First-principles data

With DFT (r2SCAN), we obtain for MgScN (space group P3m1) a volume of 15.3 Å³/atom.
Calculations on Al3HfSi (space group #59) with DFT (r2SCAN) yield a volume of 16.8 Å³/atom.
With DFT (r2SCAN), we obtain for Cu19Pt6Pd7 (space group #166) a volume of 13.2 Å³/atom.
With r²SCAN+rVV10, we obtain for SnTiY2O6 (space group #187) a volume of 13.6 Å³/atom.
With DFT (r2SCAN), we obtain for Re2RuO6 (space group #60) a volume of 10.3 Å³/atom.
Calculations on Ag2LaBa2 (space group #51) with DFT (r2SCAN) yield a volume of 36.7 Å³/atom.
With DFT (r2SCAN), we obtain for HfAg2SiO5 (space group #139) a volume of 13.0 Å³/atom.
Calculations on AuTa5C4 (space group #166) with DFT (r2SCAN) yield a volume of 12.6 Å³/atom.
Calculations on W2TiO6 (space group #113) with r²SCAN+U yield a volume of 11.3 Å³/atom.
With DFT (r2SCAN), we obtain for Ga2Zn2O5 (space group #74) a volume of 10.2 Å³/atom.
Calculations on CoNiTe3 (space group #162) with r²SCAN+rVV10 yield a volume of 20.5 Å³/atom.
Calculations on AlC (space group #136) with r²SCAN+rVV10 yield a volume of 11.5 Å³/atom.
With DFT (r2SCAN), we obtain for La2Pd2O7 (space group Fd-3m) a volume of 13.2 Å³/atom.
Calculations on ThAlSi2 (space group P-6m2) with DFT (r2SCAN) yield a volume of 22.2 Å³/atom.
With r²SCAN+U, we obtain for CoLaO3 (space group #11) a volume of 11.5 Å³/atom. Experiment gives CoLaO3 (Pm-3m) a volume of 11.15 Å³/atom (diffraction).
Calculations on AlOs4FeB2 (space group #187) with DFT (r2SCAN) yield a volume of 12.0 Å³/atom.
Calculations on IrNiSr2O6 (space group #225) with r²SCAN+U yield a volume of 12.2 Å³/atom.
With r²SCAN+rVV10, we obtain for SnAlYO5 (space group #55) a volume of 11.6 Å³/atom.
With DFT (r2SCAN), we obtain for SnIn2Ti (space group #10) a volume of 22.5 Å³/atom.
Calculations on Fe2SrO5 (space group #55) with r²SCAN+U yield a volume of 12.6 Å³/atom.
With DFT (r2SCAN), we obtain for NbZrAcBaON4 (space group #99) a volume of 15.9 Å³/atom.
With DFT (r2SCAN), we obtain for K5SiN3 (space group #2) a volume of 35.6 Å³/atom.
With DFT (r2SCAN), we obtain for MnPd4Pt4 (space group I4/mmm) a volume of 15.0 Å³/atom.
With r²SCAN+rVV10, we obtain for FeNdTe3 (space group #129) a volume of 28.8 Å³/atom.
Calculations on W9C (space group #1) with DFT (r2SCAN) yield a volume of 14.9 Å³/atom.
With DFT (r2SCAN), we obtain for Cr2ZnGe (space group F-43m) a volume of 14.4 Å³/atom.
With DFT (r2SCAN), we obtain for Be2Lu3Si3 (space group #63) a volume of 16.8 Å³/atom.
Calculations on K12Ti13Te26 (space group R-3) with DFT-PBEsol yield a volume of 29.0 Å³/atom.
Calculations on InCoTeO5 (space group #14) with r²SCAN+U+rVV10 yield a volume of 11.8 Å³/atom.
With r²SCANh, we obtain for Lu2MgHfO6 (space group P21/c) a volume of 11.7 Å³/atom.
With DFT (r2SCAN), we obtain for AgCsF6 (space group #205) a volume of 18.1 Å³/atom.
Calculations on TiInO3 (space group #61) with r²SCAN+U yield a volume of 13.4 Å³/atom.